First-principles data

According to GGA-PBE, cubic WO3 has a cell volume per atom of 14.0 Å3/atom. Experimentally, WO3 (P21/c) has a volume of 13.24 Å³/atom (diffraction).

At the SevenNet-0 (machine-learned potential) level, the Mn-Ir-Co-Ni compound MnIrCoNi5 [Pmmm] shows a lowest zone-centre optic mode frequency (negative when imaginary) of 87.67 1/cm.

According to HSEsol, the indium manganese hydride InMnH3 [R3m] has a largest on-site spin moment of 1.182 μ_B.

According to GGA-PBE, the W-Mo compound W7Mo [C2/m] (+0.8% uniaxial deformation along [010]) has a maximum first-shell W–neighbour separation r_max of 2.767 Å and an average lateral strain of -0.233 %.

According to r2SCAN meta-GGA, CO2 [P3_121] (remark: doubtful: it includes the strain energy of another functional's geometry) has a total energy with respect to the P41212 structure of 86.47 meV per atom.

At the GGA-PBEsol level, TiVCN [R3m] shows an E_f of -1.18 eV per atom.

According to r2SCAN meta-GGA, the rubidium lithium vanadium oxide RbLiVO3 [Cmcm] has a net spin moment of 0.17 μB/atom.

At the GGA-PBE level, InGaNSb [R3m] (+1.6% biaxial strain parallel to (10-10)) shows an electronic DOS in a window of about ±0.2 eV centered on the Fermi energy of 0.256 states/eV per atom and a mean in-plane normal stress in the tension-positive convention of 1.306 GPa.

At the GGA-PBE level, the magnesium vanadium oxide MgV2O6 [C2/m] shows a lowest zone-centre optic mode frequency (negative when imaginary) of 77.72 1/cm, an average electronic part of the relative permittivity of 4.045 and a zero-frequency electronic refractive index (directional average) of 2.011.

At the r2SCAN meta-GGA level, the cesium lutetium sulfide CsLuS2 [R-3m] shows a calculated Eg^dir of 3.170 eV.

At the rev-vdW-DF2 level, InB2N3 [Fmm2] shows a lattice constant a of 6.316 Å, a lattice parameter b of 8.512 Å, a c of 4.898 Å, a ρ_calc of 4.501 g/cm3 and an average distance from each atom to its closest neighbor of 1.565 Å.

According to HSE06 hybrid DFT, In5P3As2 [I-4m2] has a calculated band gap of 1.01 eV. Experiment gives In5P3As2 (alloy, F-43m) a band gap of 0.93 eV (film, 4 K, photoluminescence).

According to r2SCAN+rVV10, Sn2Ge3Si3 [Cm] (-0.8% uniaxial strain along [001]) has a cell volume per atom of 24.3 Å3/atom.

At the PBE+D3 level, the indium telluride InTe [C2/m] (+0.75% biaxial strain parallel to (001)) (remark: doubtful: it relaxed to a cell whose proportions differ from the given one's by over 8%) shows a strain energy Es of 0.562 meV per atom and a mean in-plane normal stress in the tension-positive convention of 0.346 GPa.

According to HSE06@PBE, the magnesium zinc selenide MgZnSe2 [R3m] (ε_biax = +1.5% in the (0001) plane, all other strains zero) has a calculated Eg^dir of 2.617 eV.

At the GW (G₀W₀@PBE) level, Zr3SiO8 [R-3m] shows a calculated Eg^dir of 4.921 eV.